Simulation summary

PBEsol predicts that InGaAs$_2$ (P3m1) (+1.5% equibiaxial strain in (11-20)) has a volume of 26 Å³ per atom.

PET-OMat-S (machine-learned potential) gives NbZr2Te6 (C2/m) an energy of formation of -0.7 eV per atom.

PBEsol predicts that Al$_4$PAs$_2$Sb (R3m) (uniaxially strained by +0.5% along [0001]) (remark: without LO-TO splitting) has a top optical phonon of 419 cm⁻¹.

PBE+U predicts that NaYMn$_3$O$_8$ (P3m1) has a net moment of 0.7 μB per atom.

LDA (VWN) gives Sc$_3$TiN$_4$ (Pm-3m) (remark: doubtful) a density of states within about 0.2 eV of the Fermi level of 0.157 states/eV per atom.

PBE predicts that PtNiGeSi (Pmc2$_1$) has a theoretical band gap of 0.0 eV.

vdW-DF-cx predicts that ZB gallium monoarsenide (remark: without LO-TO splitting) has a top optical phonon of 262 cm⁻¹. In the lab, it shows a highest zone-centre phonon of 269.1 cm⁻¹ (polycrystal, 295 K, micro-Raman).

HSE06 gives ScGa$_2$AlO$_6$ (R3) a theoretical smallest direct gap of 6.013 eV.

r2SCAN+rVV10 predicts that Ag$_3$Hg$_3$Sn$_2$ (Pmm2) (remark: doubtful: it includes the strain energy of another functional's geometry) has an energy of formation of 0.1 eV per atom.

PBE+U gives KV$_2$InF$_{10}$ (Pmma) a net moment of 0.0 μB per atom.

HSE06@PBE gives PbZrO$_3$ (lead(II) zirconate) (Pnma) a theoretical smallest direct gap of 3.796 eV.

LAK predicts that Sc2S2Se (P-3m1) has a hole mass (harmonic mean over directions) of 1.153 m_e.